- AlCu (P4/nmm): DFT-PBE mean atomic volume 13.9 Å³/atom [expt.: AlCu (C2/m): volume = 14.03 Å³/atom (diffraction)]
- NbHfSr2O6 (P4/mmm), +0.75% [110] uniaxial strain: DFT (LDA) mean atomic volume 13.1 Å³/atom
- Ta2TiCN2 (Amm2): DFT (LDA) mean atomic volume 11.1 Å³/atom
- LaYCu2Sb4 (P4mm), -2.4% biaxial strain in the (110) plane: DFT-PBEsol mean atomic volume 22.2 Å³/atom
- AlGaP2 (P-4m2), -2% biaxial strain in the (001) plane: DFT-PBEsol mean atomic volume 19.8 Å³/atom
- SnHgCO (R3m): DFT-PBE mean atomic volume 17.2 Å³/atom
- W2Nb (Fmmm), +0.8% (001) biaxial strain: DFT-PBE mean atomic volume 16.8 Å³/atom
- In2NAs (R3m), +2% [0001] uniaxial strain: DFT-PBEsol mean atomic volume 21.4 Å³/atom
- Mn3CrO8 (C2/m), +0.8% [001] uniaxial strain: MACE-MPA-0 (machine-learned potential) mean atomic volume 9.8 Å³/atom
- ordered Ta0.5Nb0.5C (Cm), -1% [001] uniaxial strain: PET-OMat-S (machine-learned potential) mean atomic volume 11.3 Å³/atom
- Nb3VPt4O13 (R3m): PBE+U mean atomic volume 13.6 Å³/atom
- Mo5Ti3CN7 (Cm): DFT-PBE mean atomic volume 10.0 Å³/atom
- In2Y3N5 (R-3m): PET-OMat-S (machine-learned potential) mean atomic volume 14.0 Å³/atom
- VTaN2 (P-6): PET-OMAD-S (machine-learned potential) mean atomic volume 10.3 Å³/atom
- FeBiO3 (P4mm), +1.5% (001) biaxial strain: rev-vdW-DF2 mean atomic volume 13.2 Å³/atom [expt.: unstrained FeBiO3 (R3c): volume = 12.40 Å³/atom (10 K, diffraction)]
- LaBi3 (Pm-3m): TPSS mean atomic volume 31.1 Å³/atom
- GaAs (P6_3/mmc): DFT-PBE mean atomic volume 19.9 Å³/atom [expt.: GaAs (F-43m): volume = 22.59 Å³/atom (diffraction)]
- wurtzite AlAs: RPBE+D3 mean atomic volume 23.2 Å³/atom [expt.: AlAs (F-43m): volume = 22.67 Å³/atom (diffraction)]
- SnCr3Tm2Ge4 (C2/c): DFT-PBE mean atomic volume 18.4 Å³/atom
- Ni: DFT (LDA) mean atomic volume 10.1 Å³/atom [expt.: volume = 10.94 Å³/atom (293 K, diffraction)]
- WTaV2C4 (C2/m): DFT-PBEsol mean atomic volume 9.7 Å³/atom
- Pd4InAu3 (P-3m1): PET-MAD-S 1.6 (machine-learned potential) mean atomic volume 19.4 Å³/atom
- Ga2PbO4 (Cc), +0.75% (001) biaxial strain: DFT (LDA) mean atomic volume 14.7 Å³/atom [expt.: unstrained Ga2PbO4 (P1): volume = 15.07 Å³/atom (diffraction)]
- Sr5Mn2SbO10 (I4/mmm): PBE+U mean atomic volume 14.5 Å³/atom
- diamond (C), -0.5% (111) biaxial strain: DFT-PBEsol mean atomic volume 5.6 Å³/atom [expt.: unstrained C (Fd-3m): volume = 5.67 Å³/atom (293 K, diffraction)]
- BiSbSe3 (Cm): r2SCAN+D3(BJ) mean atomic volume 28.1 Å³/atom
- MoTa (Cmmm), -0.8% (001) biaxial strain: DFT-PBEsol mean atomic volume 16.2 Å³/atom
- NbInO4 (Cmmm): DFT (LDA) mean atomic volume 12.1 Å³/atom [expt.: NbInO4 (P2/c): volume = 11.96 Å³/atom (diffraction)]
- AlScLa2O6 (P4/mmm): DFT-PBE mean atomic volume 12.3 Å³/atom
- SbSeI (Pnma): PBE+D3(BJ) mean atomic volume 30.7 Å³/atom [expt.: volume = 31.15 Å³/atom (diffraction)]
- Al2Hg2Li (P4/nmm): DFT-PBEsol mean atomic volume 21.1 Å³/atom
- rocksalt ScN (Fm-3m), -1.5% (001) biaxial strain: SCAN mean atomic volume 11.1 Å³/atom [expt.: unstrained ScN (Fm-3m): volume = 11.46 Å³/atom (diffraction)]